r2SCAN meta-GGA gives Ga<sub>5</sub>Pd<sub>3</sub>Er<sub>2</sub> (Cmc2<sub>1</sub>) (remark: 4f moments left out) a net magnetization of 0.00 μB/atom.
r2SCAN meta-GGA gives Co<sub>2</sub>NbB (Pnma) an atomic volume of 10.6 Å^3/atom.
r2SCAN+rVV10 gives the (0001) face of CdI2-type SiS<sub>2</sub> an ionization potential (IP) of 6.76 eV.
r2SCAN meta-GGA predicts that CaAu5Cd (I-4m2) has a shear modulus of 22.6 GPa and a tensile modulus of 63.2 GPa.
r2SCAN meta-GGA predicts that SrTeO<sub>3</sub> (R-3) has a B<sub>0</sub> of 40 GPa.
r2SCAN meta-GGA predicts that AlLuO<sub>3</sub> perovskite has an electron density-of-states effective mass of 0.73 m₀, a m*<sub>DOS</sub>,h of 4.13 m₀, a minimum interband spacing to the next-higher band over near-edge electron states of 0.18 eV, an electron effective mass in the lightest direction of 0.74 m₀, an electron effective mass in the heaviest direction of 0.81 m₀ and a magnitude of the exchange splitting of the conduction band edge of 0.00 eV.
r2SCAN meta-GGA predicts that V2B (I4/m) has a shear modulus of 187 GPa and a tensile modulus of 449 GPa.
r2SCAN meta-GGA gives phenacite-type MoLi<sub>2</sub>O<sub>4</sub> a B<sub>0</sub> of 47 GPa.
r2SCAN meta-GGA predicts that Y3Cu2Ge4 (C2/m) has a line resistivity at 8 nm linewidth and 300 K (square cross-section, r2SCAN) of 50.4 μΩ·cm.
r2SCAN+rVV10 gives AgCl<sub>2</sub> (C2/m) an E<sub>f</sub> of -0.57 eV/atom.
DD-r2SCANH with spin-orbit coupling gives In<sub>3</sub>SbSe<sub>6</sub> (P-1) a calculated energy band gap of 1.73 eV.
G0W0 with spin-orbit coupling gives Cd3ZnSe4 (P-43m) a calculated energy band gap of 1.73 eV.
r2SCAN+rVV10 gives CuZn2GaTe4 (I-42m) a max. principal κ<sub>L</sub> (300 K, BTE, r2SCAN) of 13.11 W/(m K).
r2SCAN+rVV10 gives TiRb<sub>2</sub>TeO<sub>6</sub> (R3) a theoretical density of 4.69 g/cm3, an energy above the lowest-energy combination of other phases of 7 meV atom⁻¹ and a cohesion energy of 4.75 eV/atom.
HSE06 hybrid DFT predicts that SnCu<sub>2</sub>Rb<sub>2</sub>Te<sub>4</sub> (Fmm2) has a HSE06 lattice thermal conductivity in the a direction at 300 K from the phonon BTE of 0.63 W/(m K), a HSE06 phonon thermal conductivity in the b direction at 300 K from Boltzmann transport theory of 0.29 W/(m K), a component of the lattice thermal conductivity tensor along c at 300 K (DFT-HSE06, BTE) of 0.89 W/(m K), a thermal-conductivity-weighted median phonon mean free path at 300 K from HSE06 BTE calculations of 11.2 nm, an isotopically pure mean κ<sub>L</sub> at 300 K (HSE06, BTE) of 0.61 W/(m K) and a four-phonon scattering fraction for heat-carrying phonons at 300 K (BTE, HSE06) of 12.8 %.
r2SCAN meta-GGA predicts that BaB<sub>6</sub> (Pm-3m) has a spectral width of the hyperbolic region of 0.00 eV, a chroma C* of 1, a L* value of 63, an a* value of 0.00, a b* (yellowness/blueness) of 1 and a total solar absorptance of a smooth, flat surface of 71 %.
r2SCAN+rVV10 predicts that CsCdI3 (P63/mmc) has a theoretical density of 4.97 g/cm3, an energy above the lowest-energy combination of other phases of 5 meV atom⁻¹ and a cohesion energy of 2.43 eV/atom.
r2SCAN+rVV10 predicts that a (101) slab of Bi2MgSnO6 (P21/c) has a surface formation energy of 1.17 J m⁻².
r2SCAN meta-GGA gives CuSr<sub>2</sub>TeO<sub>6</sub> (I4/m) an atomic volume of 12.5 Å^3/atom. When CuSr2TeO6 (I4/m) is measured, the volume is 12.49 Å³/atom (diffraction).
r2SCAN+U gives FeSbO4 (I41md) (temperature: 300) a r2SCAN+U BTE 4ph share of heat-carrying phonon scattering at T = 300 K of 2.9 % and a MFP above which phonons contribute half of κ<sub>L</sub> at 300 K from the Boltzmann transport equation with r²SCAN+U of 74.0 nm.
HSE06 hybrid DFT predicts that HfSe<sub>2</sub>S (P2<sub>1</sub>/m) has a calculated smallest direct gap of 1.55 eV, a theoretical density of 6.35 g/cm3 and an energy above the lowest-energy combination of other phases of 2 meV atom⁻¹.
r2SCAN meta-GGA predicts that the (10-11) face of Mn<sub>2</sub>CaAs<sub>2</sub> (P-3m1) has a surface formation energy of 0.62 J m⁻².
r2SCAN meta-GGA predicts that ZrRh2Cu (P4/mmm) has a minimum over directions of the phonon-limited resistivity ρ at 300 K (r2SCAN, with SOC correction if any) of 17.16 μΩ·cm.
r2SCAN meta-GGA gives CuNi<sub>4</sub>La (P-6m2) a shear modulus of 59 GPa and a tensile modulus of 156 GPa.